{"formula": "Y2CoIn8", "sg": "P4/mmm", "xc": "r2SCAN", "incompressibility [GPa]": 68}
{"formula": "TiFeRhGe", "sg": "F-43m", "xc": "r2SCAN", "incompressibility [GPa]": 194}
{"formula": "BiTeF", "sg": "P3m1", "xc": "SevenNet-l3i5+D3(BJ) (machine-learned potential)", "incompressibility [GPa]": 38}
{"formula": "Ir3Se2Te4", "sg": "C2/m", "xc": "PET-OMat-S (machine-learned potential)", "incompressibility [GPa]": 89}
{"formula": "hexagonal germanium dioxide", "xc": "PBEsol", "incompressibility [GPa]": 38, "expt.": "bulk modulus = 26.5 GPa (quartz structure, isothermal, fitted pressure derivative 16.8, static compression)"}
{"formula": "Al6N5P", "sg": "R3", "xc": "r2SCAN", "incompressibility [GPa]": 176}
{"formula": "La2CdZnP2O2", "sg": "P-4m2", "case": "on the lattice of La2CdZnAs2O2", "xc": "MACE-MPA-0 (machine-learned potential)", "incompressibility [GPa]": 60}
{"formula": "Ag12Ga3Au", "sg": "Fmm2", "xc": "PET-MAD-S 1.6 (machine-learned potential)", "incompressibility [GPa]": 85}
{"formula": "LaIr3B", "sg": "Pm-3m", "xc": "PET-OMat-S (machine-learned potential)", "incompressibility [GPa]": 201}
{"formula": "Na2Li2IrO4", "sg": "C2/m", "xc": "PET-OMat-S (machine-learned potential)", "incompressibility [GPa]": 73}
{"formula": "chalcopyrite AgTlTe2", "case": "on the lattice of AgInTe2", "xc": "r2SCAN", "incompressibility [GPa]": 45}
{"formula": "CdCr2GeO6", "sg": "R3", "case": "on the lattice of CdCr2SnO6", "xc": "PBEsol", "incompressibility [GPa]": 154}
{"formula": "CO2", "sg": "P42/mnm", "xc": "MACE-MPA-0+D3(BJ) (machine-learned potential)", "remark": "doubtful: it relaxed to a cell whose proportions differ from the given one's by over 8%", "incompressibility [GPa]": 8, "expt.": "CO2 (Pa-3): bulk modulus = 8 GPa (from measured speeds of sound)"}
{"formula": "MgCdHg2Se4", "sg": "R3m", "xc": "PET-MAD-S 1.6+D3(BJ) (machine-learned potential)", "incompressibility [GPa]": 49}
{"formula": "MgHg2ZnTe4", "sg": "P-4m2", "xc": "PET-MAD-S 1.6+D3(BJ) (machine-learned potential)", "incompressibility [GPa]": 43}
{"formula": "Zr4NbC4", "sg": "I4/m", "xc": "r2SCAN", "incompressibility [GPa]": 197}